DFT results

At the bond-order (force field) level, Cd4SeTe3 in P3m1 (+1% biaxial strain in the (0001) plane) shows a mean atomic volume of 32.7 A^3/atom.

According to PBEsol, NiPt in P-6m2 (+1.2% uniaxial strain along [0001]) has a mean atomic volume of 13.1 A^3/atom.

According to PBE+SOC, Sn2SSe in R-3m (at 2 GPa) has a mean atomic volume of 25.3 A^3/atom.

At the MACE-MPA-0 (machine-learned potential) level, TaNbCo4 in P-6m2, #187 shows a mean atomic volume of 12.8 A^3/atom.

According to MEAM (force field), Cr3Si-type Ti3Pt (-1.5% axial strain in the [111] direction) has a mean atomic volume of 16.4 A^3/atom. In the lab, unstrained Ti3Pt (Pm-3n) shows a volume of 15.91 Å³/atom (diffraction).

According to SevenNet-l3i5 (machine-learned potential), HZO in Pmmn, #59 (-0.8% axial strain in the [100] direction) has a mean atomic volume of 11.5 A^3/atom.

According to PBE, barium metasilicate in Amm2, #38 has a mean atomic volume of 13.9 A^3/atom.

At the PET-OMat-S (machine-learned potential) level, Zn3Se2Te in P-3m1, #164 shows a mean atomic volume of 21.0 A^3/atom.

According to SevenNet-l3i5 (machine-learned potential), hexagonal close-packed aluminum ((0001) plane strained biaxially by -0.8%) has a mean atomic volume of 16.4 A^3/atom. When unstrained Al (Fm-3m) is measured, the volume is 16.60 Å³/atom (diffraction).

According to PBE, Mg5ZnSSe5 in Pm, #6 has a mean atomic volume of 25.7 A^3/atom.

At the LDA level, LiAgS in F-43m, #216 shows a mean atomic volume of 16.4 A^3/atom.

According to SevenNet-0 (machine-learned potential), BaSrRuO4 in I4mm (-3% biaxial strain in the (001) plane) has a mean atomic volume of 14.5 A^3/atom.

At the r²SCAN level, Ta2WCN2 in P-6m2 shows a mean atomic volume of 10.8 A^3/atom.

According to SevenNet-0 (machine-learned potential), Li2Fe2PAs in P4mm, #99 has a mean atomic volume of 14.5 A^3/atom.

According to SevenNet-l3i5 (machine-learned potential), PbSi5N8 in R-3m, #166 ((0001) plane strained biaxially by -1.5%) has a mean atomic volume of 9.5 A^3/atom.

At the MACE-MPA-0 (machine-learned potential) level, InB5As2Sb4 in P3m1, #156 shows a mean atomic volume of 19.4 A^3/atom.

At the PBE level, BaMn9Sn4 in I4/mcm, #140 shows a mean atomic volume of 17.7 A^3/atom.

At the MACE-MPA-0 (machine-learned potential) level, Ni3Au3Sn2 in R3m, #160 (20 GPa) shows a mean atomic volume of 14.6 A^3/atom.

At the LDA level, CoNiSi2 in P21, #4 shows a mean atomic volume of 10.6 A^3/atom.

At the Tersoff (force field) level, GeSi3 in P-4m2 (-3% biaxial strain in the (001) plane) shows a mean atomic volume of 20.0 A^3/atom.

At the PBEsol level, AlB4P5 in R3m shows a mean atomic volume of 13.0 A^3/atom.

According to PBE, Fe2Co3Ni3 in P-4m2 has a mean atomic volume of 11.1 A^3/atom.

At the PBE level, CaPbF4 in P4/mmm, #123 shows a mean atomic volume of 15.9 A^3/atom.

At the PBE level, rocksalt lanthanum nitride in Fm-3m, #225 shows a mean atomic volume of 18.7 A^3/atom. Experiment gives it a volume of 18.62 Å³/atom (diffraction).

According to EAM (force field), Cu3Al in P4/mmm, #123 (-4.5% axial strain in the [001] direction) has a mean atomic volume of 11.9 A^3/atom.

According to r²SCAN, Hf2ZrO6 in P-3m1, #164 has a mean atomic volume of 10.8 A^3/atom.

According to PBE, Ge3Sn in P63mc, #186 has a mean atomic volume of 26.9 A^3/atom.

According to LDA, beta-diniobium nitride ((0001) plane strained biaxially by -3.6%) has a mean atomic volume of 12.5 A^3/atom.

At the PET-OMat-S+D3(BJ) (machine-learned potential) level, zinc-blende CdTe in F-43m (+3.6% uniaxial strain along [001]) shows a mean atomic volume of 34.9 A^3/atom. In experiments on unstrained CdTe (F-43m), the volume is 34.01 Å³/atom (diffraction).

At the PBE level, fluorite-type Al2Au shows a mean atomic volume of 18.6 A^3/atom. In experiments on it, the volume is 18.00 Å³/atom (diffraction).

According to PBE, SiGe in Pmm2 (+3% biaxial strain in the (001) plane) has a mean atomic volume of 22.9 A^3/atom.

At the PBE level, Al7P4As3 in R3m (R3m order with 29% unlike pairs) shows a mean atomic volume of 22.0 A^3/atom.